Calculated properties

double half-Heusler Ti2FeNiSb2; DFT-PBE; formation energy per atom: -0.6 eV atom⁻¹
NiAs-type CrSb [P63/mmc]; r2SCANh; formation energy per atom: -0.2 eV atom⁻¹ [observed: formation enthalpy -5.999 kJ/mol (powder, 298 K, high-temperature direct synthesis calorimetry)]
FeSbO3 [C2/c]; DFT-r2SCAN; magnetic moment: 0.0 Bohr magnetons per atom
NaTlCr2O4 [C2/m]; DFT-PBE; site magnetic moment (max.): 2.38 μ_B; μ_0M_s: 0.00 T; energy by which FM order is favored over the best competing order: -19 meV per magnetic atom
Cs4IrO4 [C2/m]; r2SCAN+rVV10; magnetic moment: 0.0 Bohr magnetons per atom
GdAlBr [P-3m1]; r2SCAN+rVV10; formation energy per atom: -1.2 eV atom⁻¹
Cu2ZnTcO6 [P-1]; DFT-r2SCAN; cell volume per atom: 11 Å³/atom
Ca2MgPd2 [Immm]; DFT-r2SCAN; magnetic moment: 0.0 Bohr magnetons per atom
NiPdCl4 [P21/m]; r2SCAN+U+rVV10; site magnetic moment (max.): 1.67 μ_B; μ_0M_s: 0.00 T; energy by which FM order is favored over the best competing order: -5 meV per magnetic atom
Tl5Mo6Te8 [Pm]; DFT-r2SCAN; magnetic moment: 0.0 Bohr magnetons per atom
NaSb(BF4)F3 [P1]; DFT-PBE; D_calc: 2.46 g/cm3; cohesive energy per atom: 4.48 eV atom⁻¹
Tl2ThF6 [P-62m]; r2SCAN+rVV10; cell volume per atom: 17 Å³/atom
LiNi2O4 [Imma]; DFT-r2SCAN; site magnetic moment (max.): 0.82 μ_B; μ_0M_s: 0.18 T; energy by which FM order is favored over the best competing order: 2 meV per magnetic atom
Ni6Fe3Se4S4 [R3m]; DFT-PBE; formation energy per atom: -0.3 eV atom⁻¹
InOCl [Pmmn]; HSEsol; formation energy per atom: -1.5 eV atom⁻¹
wurtzite MnO [P63mc]; r2SCAN+U; magnetic moment: 0.0 Bohr magnetons per atom
ReOsAl3Si [P4/mmm]; DFT-r2SCAN; cell volume per atom: 14 Å³/atom
NaCd2InS4 [Cm]; DFT-HSE06; calculated VBM–CBM gap: 2.3 eV
MgB2C2 [Pnnm]; r2SCAN, on the structure from HSE06, of the electrons alone, at long wavelengths; n_r2SCAN: 2.775; birefringence Δn (r2SCAN): 0.642
ZnBe5N4 [R3m]; DFT-r2SCAN; cell volume per atom: 7 Å³/atom
KNiCrF6 [F-43m]; r2SCAN+U; D_calc: 3.63 g/cm3; decomposition energy (negative if stable): 16 meV atom⁻¹
CrTiO3 [R3c]; DFT-HSE06; calculated VBM–CBM gap: 1.9 eV
cubic perovskite RbMnF3; DFT-r2SCAN; D_calc: 4.35 g/cm3; decomposition energy (negative if stable): -27 meV atom⁻¹; cohesive energy per atom: 4.33 eV atom⁻¹ [observed: density 4.298 g/cm³ (single crystal, 298 K, X-ray lattice constant)]
Be3H4F2 [C2]; DFT-HSE06; calculated VBM–CBM gap: 7.3 eV